Computed values

According to PET-OMAD-S (machine-learned potential), MoTaAs2 in Imm2 has an atomic volume of 16.4 Å^3/atom. At the PBEsol+D3 level, α-nitrogen in Pa-3 shows an atomic volume of 19.6 Å^3/atom. At the PBEsol level, CuSrH3 in Cmc21 (at 2.5 GPa) shows an atomic volume of 11.3 Å^3/atom. According to HSE06, Rb5HBr3F in Cm has an atomic volume of 35.8 Å^3/atom. According to GFN1-xTB (tight binding), gray tin (tin) has an atomic volume of 34.4 Å^3/atom. In experiments on it, the volume is 34.19 Å³/atom (diffraction). According to optB88-vdW, WNbSSe3 in P3m1 has an atomic volume of 21.1 Å^3/atom. At the HSE06 level, MoTa2 in P-3m1 shows an atomic volume of 17.0 Å^3/atom. According to PBEsol, Al3InP2As2 in Cm has an atomic volume of 22.8 Å^3/atom.